Simulation summary

crystal & symmetry & case & measured & method & remark & result \\
\hline
antifluorite potassium telluride & - & +3% uniaxial strain parallel to [001] & unstrained K2Te (Fm-3m): volume = 45.15 Å³/atom (diffraction) & HSE & - & volume per atom 47 Å^3/atom \\
strontium indate & Pnma & +2.4% uniaxial strain parallel to [001] & unstrained SrIn2O4 (tunnel structure, Pnma): band gap = 3.6 eV & DD-r²SCANH & - & computed minimum direct band gap 4.482 eV \\
Ag2GeTeO6 & R3 & - & - & HSE & - & computed band-gap energy 2.1 eV \\
BaMgIn$_2$ & Fm$\bar{3}$m & - & - & SOGGA11 & - & ΔE$_f$ -0.3 eV atom⁻¹ \\
RbNaSn2Cl6 & R3 & - & - & SG4 & - & harmonic mean of the directional hole effective masses 1.151 m0 \\
magnesium boron nitride & P6$_3$/mmc & +3% uniaxial strain parallel to [1$\bar{1}$00] & - & HSE & - & computed band-gap energy 2.3 eV \\
NbPtCu$_4$ & F$\bar{4}$3m & - & - & MS-PBEl & - & electronic DOS in a window of about ±0.2 eV centered on the Fermi energy 0.578 states/eV per atom \\
In$_5$N$_2$As$_3$ & Imm2 & - & - & r²SCAN & - & volume per atom 22 Å^3/atom \\
SrAg$_5$ & F$\bar{4}$3m & at 1 gigapascals & - & OFR2 & doubtful & electronic DOS in a window of about ±0.2 eV centered on the Fermi energy 0.497 states/eV per atom \\
YCuZnAl2 & I4mm & - & - & r²SCAN+SOC & - & electronic DOS in a window of about ±0.2 eV centered on the Fermi energy 0.347 states/eV per atom \\
CdZn2Se3 & Cc & - & - & GGA-PBEsol & - & ΔE$_f$ -0.6 eV atom⁻¹ \\
AgIn & P4/nmm & - & - & AM05 & - & ΔE$_f$ 0.0 eV atom⁻¹ \\
antifluorite distrontium silicide & - & - & Sr2Si (Pnma): formation enthalpy = -119.1 kJ/mol, or -0.4115 eV/atom (powder, 298 K, Knudsen effusion mass spectrometry and weight loss) & RPA@r²SCAN & - & ΔE$_f$ -0.4 eV atom⁻¹ \\
TaNi5 & P-62m & - & - & r²SCAN & - & volume per atom 11 Å^3/atom \\
ScAuO2 & P63/mmc & - & - & r²SCAN & - & min. optical phonon freq. at Γ (imag. as negative) 45.72 cm-1; ε$_∞$ (isotropic average) 6.613; n$_∞$ (orientational average) 2.571 \\
NiPt$_5$Cu$_4$Ga$_2$ & C2/m & - & - & r²SCAN & - & electronic DOS in a window of about ±0.4 eV centered on the Fermi energy 0.424 states/eV per atom; ω$_{max}$(Γ) of the simulation cell 236.7 cm-1; mixing energy relative to Ni$_3$Cu$_2$Ga and Pt$_3$Cu$_2$Ga in the Cmmm structure -2.561 meV/atom \\
Li$_2$ZrGeN$_2$O$_2$ & Pmm2 & - & - & r²SCAN+D3(BJ) & - & volume per atom 10 Å^3/atom \\
LaYSiSe & R3m & on the lattice of LaYGeSe & - & GGA-PBEsol & doubtful & basal-plane resistivity due to electron-phonon scattering at 300 K 46.24 μΩ cm; phonon contribution to the c-axis resistivity at 300 K 68.20 μΩ cm; total EPC strength λ 0.159; electronic MFP λ$_e$ (T = 300 K) 10.70 nm \\
sodium hydrogen sulfide & P2$_1$/m & - & - & r²SCAN & - & min. optical phonon freq. at Γ (imag. as negative) 83.29 cm-1 \\
In3GaTe10 & Cm & - & - & r²SCAN+D3(BJ) & - & electron effective mass m* 0.26 m0 \\
Ba$_2$CoAuN & P4/mmm & at 3 gigapascals & - & HSE & - & min. optical phonon freq. at Γ (imag. as negative) 34.48 cm-1 \\
Hg4Se3Te & Amm2 & - & - & SevenNet-l3i5+D3(BJ) (machine-learned potential) & - & ω$_{max}$(Γ) of the simulation cell 166.5 cm-1 \\
Li2AgInCl6 & R3 & - & - & MACE-MPA-0 (machine-learned potential) & - & elastic modulus C$_{44}$ 4.69 GPa; Poisson's ratio (Voigt–Reuss–Hill average) 0.373; polycrystalline longitudinal sound velocity 3.292 km/s; transverse acoustic velocity v$_T$ in polycrystalline form 1.482 km/s; Debye temperature Θ$_D$ from the average sound velocity 175.8 K \\
half-Heusler TiIrSb & - & uniaxial strain ∥ [110]: +2.4%, transverse dimensions constant & unstrained TiIrSb (F-43m): smallest direct gap = 2.4 eV (powder, diffuse reflectance) & HSE & - & computed minimum direct band gap 2.397 eV \\